Computed values

crystal & symmetry & case & experiment & theory & remark & result \\
\hline
ZnTe with 10% CdTe, doped with 10^16.7 cm⁻³ As and 10^17.4 cm⁻³ O, grown at 700 °C with anion share 0 & - & - & - & VASP (PBEsol with hybrid band edges) & - & acceptor level 0.0519 eV; log10 of the compensating charge per cm³ 14.25; log10 of the solubility per cm³ 16.94; supersaturation 0.667 eV \\
silicon–germanium containing 20% germanium and 10^19.15 gallium atoms/cm³, annealed at 400 °C following growth at 700 °C in a hydrogen ambient of 10^−3.5 bar & - & - & - & our DFT code (r2SCAN) & - & log10 of the holes per cm³ 19.15; log10 of the solubility per cm³ 20.04; supersaturation -0.316 eV \\
LiLa2RuAs & R3m & - & - & r2SCAN & - & formation energy -0.59 eV/atom \\
tetragonal Y2Ba3O5Se & P4/mmm & - & - & r2SCAN & - & formation energy -3.19 eV/atom \\
cubic double perovskite WZnBa2O6 & - & - & - & HSE06 & - & computed band gap 4.51 eV \\
HfO2: monoclinic HfO2 with 3 C, 1 F and 1 H added, and 3 O removed, in charge state +2, structure b155f9 & - & - & - & our DFT code (PBEsol) & - & energy from the start -0.36 eV \\
spinel Al2MgS4 & - & H interstitial (H_i) & - & r2SCAN, against HSE06's band edges & - & interstitial hydrogen's donor level below the conduction-band bottom 1.05 eV; defect's acceptor level, above the valence-band top 2.44 eV; defect's deepest level, from the nearer band edge 1.05 eV \\
CaSnO3 & R-3 & - & - & r2SCAN+rVV10 & - & magnetic moment 0.00 μB/atom \\
Mo2N3 & P-3m1 & - & - & r2SCAN+rVV10 & - & volume 9.6 Å³/atom \\
cubic V2Cd2O7 & Fd-3m & - & - & HSE06 & - & computed band gap 2.40 eV \\
cubic Sc2CaO4 & Fd-3m & - & - & r2SCAN & - & magnetic moment 0.00 μB/atom \\
cubic InCa6AsO2 & Fm-3m & (110) slab & - & r2SCAN & - & work function 2.32 eV \\
L21 CuNi2Sb & - & (110) slab, no spin & - & r2SCAN & - & work function 4.66 eV \\
orthorhombic ScOF & Pmmn & - & - & r2SCAN+D4 & - & density 3.82 g/cm³ \\
orthorhombic AuBaSi & Immm & (112) slab & - & r2SCAN & - & surface energy 0.60 J/m2 \\
GaSe, doped with 10^19 cm⁻³ Zn, grown at 900 °C with anion share 1 and 10^0 bar of hydrogen, annealed at 600 °C & - & - & - & VASP (PBEsol with hybrid band edges) & in holes, at the solubility limit & log10 of the doping limit per cm³ 15.70 \\
monoclinic ThBaNaF7 & P21/m & - & - & LDA & - & density 6.19 g/cm³ \\
BiSeBr & Pnma & - & BiSeBr (Pnma): smallest direct gap = 1.54 eV (film, room-temperature photoluminescence peak) & HSE06 & - & computed least direct gap 2.37 eV \\
α-BaSnP2O8 & - & - & optical gap = 3.65 eV (UV absorption edge, UV-Vis absorption) & HSE06 & - & computed least direct gap 6.10 eV \\
triclinic Pd4Ba3P4 & P1 & - & - & r2SCAN & - & formation energy -0.91 eV/atom \\
TlAlS2 & I4/mcm & - & - & HSE06 & - & computed least direct gap 1.36 eV \\
GaVO4 & Cmcm & - & - & r2SCAN+rVV10 & - & volume 11.3 Å³/atom \\
2% tensile-strained Br–Ge1Si1–Br slab with a sheet electron concentration of 25×10¹² cm⁻² & - & - & - & r2SCAN & - & Stark shift of the gap 25 meV; capacitance-equivalent thickness 1.47 nm \\
chalcopyrite ZnSiAs2 & - & (100) slab & - & r2SCAN+rVV10 & - & surface energy 1.05 J/m2 \\